First-principles data

ZrSnW2N6 (P-3) was studied in r2SCAN+rVV10, where its V/N equals 13.8 Å^3/atom.
V4O5 (I4/m) was studied in r2SCAN, where its V/N equals 10.0 Å^3/atom.
Within r2SCAN, Hf₅B₂ (P6̄m2) is found to have a V/N of 16.9 Å^3/atom.
Within r2SCAN+U, CoAlBO₄ (Pnma) is found to have a V/N of 8.8 Å^3/atom.
Within r2SCAN+rVV10, MgIn₂SnTe₄ (I4̄2m) is found to have a V/N of 31.9 Å^3/atom.
ScTaO3 (C2) (no spin) was studied in r2SCAN+U, where its V/N equals 11.5 Å^3/atom.
Within r2SCAN, InTaN (Ima2) is found to have a V/N of 15.8 Å^3/atom.
Hf25Zr6FeC32 (Pm-3m) was studied in r2SCAN, where its V/N equals 12.5 Å^3/atom.
BaZrO₂ (P4mm) was studied in r2SCAN, where its V/N equals 19.9 Å^3/atom.
Zr2SiO6 (P2/c) was studied in r2SCAN, where its V/N equals 12.0 Å^3/atom.
Within r2SCAN+U, La₃MoO₆ (R3̄) is found to have a V/N of 16.5 Å^3/atom.
Within r2SCAN, SrCaNi₂O₄ (I4/mmm) (spin polarization neglected) is found to have a V/N of 12.0 Å^3/atom.
Zn₂CoO₄ (I4̄2d) was studied in r2SCAN+U, where its V/N equals 12.2 Å^3/atom.
Within r2SCAN, Mn₄NbN₄ (P4̄2m) is found to have a V/N of 12.7 Å^3/atom.
Within r2SCAN, Co₃Au (P3̄) is found to have a V/N of 12.6 Å^3/atom.
Fe₁₃V₈O₃₂ (C2/m) was studied in r2SCAN, where its V/N equals 10.8 Å^3/atom.
AuAlSi₂ (Cmc2₁) was studied in r2SCAN, where its V/N equals 18.9 Å^3/atom.
As measured, Bi2O3 (P-421c) has a volume of 16.91 Å³/atom (diffraction). Within r2SCAN, Bi2O3 (P-421c) is found to have a V/N of 17.4 Å^3/atom.
NaCaSb (F4̄3m) was studied in r2SCANh, where its V/N equals 33.2 Å^3/atom.
Within r2SCAN, ScInN2 (P-3m1) is found to have a V/N of 12.0 Å^3/atom.
Within LDA, vanadium diselenide (P3̄m1) is found to have a V/N of 18.1 Å^3/atom.
Within r2SCAN+U+rVV10, VSeF₂ (Pmmn) is found to have a V/N of 17.8 Å^3/atom.
Zr₂Co₁₂P₇ (P6̄) was studied in r2SCAN, where its V/N equals 11.4 Å^3/atom.
Within r2SCAN, TiMo₂N₄ (Cm) is found to have a V/N of 10.5 Å^3/atom.
GaCrMoTe₄ (P3m1) was studied in r2SCAN+rVV10, where its V/N equals 25.9 Å^3/atom.
Within r2SCAN+rVV10, SnMo₂O₇ (C2/c) is found to have a V/N of 11.7 Å^3/atom.
Sr₃O₂(SO₄) (P1̄) was studied in r2SCAN, where its V/N equals 15.2 Å^3/atom.
LiBiS₂ (Pnma) was studied in r2SCAN+rVV10, where its V/N equals 21.7 Å^3/atom.
Within r2SCAN+rVV10, Ag₂ZnIn (P4/mmm) is found to have a V/N of 17.5 Å^3/atom.
Within r2SCAN, AuSn₅Ge (P3m1) is found to have a V/N of 29.7 Å^3/atom.
Within r2SCAN, K₂TiO₂S (Cmcm) is found to have a V/N of 19.0 Å^3/atom.
MnCoPt (Cm) was studied in r2SCAN, where its V/N equals 14.2 Å^3/atom.